Simulation summary

Formula & Symmetry & Functional & Result & measured \\
\hline
rutile GeO2 & P42/mnm & MACE-MPA-0 (machine-learned potential) & Voigt–Reuss–Hill shear modulus 129.6 GPa; polycrystalline Young's modulus (Hill) 320.9 GPa; elastic stiffness coefficient c$_{11}$ 275.3 GPa; elastic stiffness coefficient c$_{12}$ 139.2 GPa; elastic stiffness coefficient c$_{13}$ 146.4 GPa; elastic stiffness coefficient c$_{33}$ 474.8 GPa & shear modulus = 150.8 GPa (rutile structure, 298 K, isotropic average), Young's modulus = 378 GPa (tetragonal), C11 = 337.2 GPa (single crystal, ultrasonics), C12 = 188.2 GPa (single crystal, ultrasonics), C13 = 187.4 GPa (single crystal, ultrasonics), C33 = 599.4 GPa (single crystal, ultrasonics) \\
WMoSe4 & Pmma & HSE06@PBE & theoretical band-gap energy 1.2 eV & Mo0.5W0.5Se2 (monolayer, P63/mmc): optical gap = 1.57 eV (monolayer, 300 K, photoluminescence) \\
monoclinic PtRhCo$_2$ & P2/m & DFT (PBEsol) & density ρ 13.26 g cm⁻³; mean nearest-neighbour distance 2.450 Å; a 2.601 Å; length of lattice vector b 4.318 Å; unit-cell parameter c 4.637 Å; lattice parameter β (conventional cell) 91.23 deg & - \\
orthorhombic Fe$_3$CoNi$_2$B$_6$ & Amm2 & DFT (PBE) & a 9.026 Å; length of lattice vector b 2.890 Å; unit-cell parameter c 7.308 Å; density ρ 7.120 g cm⁻³; mean nearest-neighbour distance 1.962 Å & - \\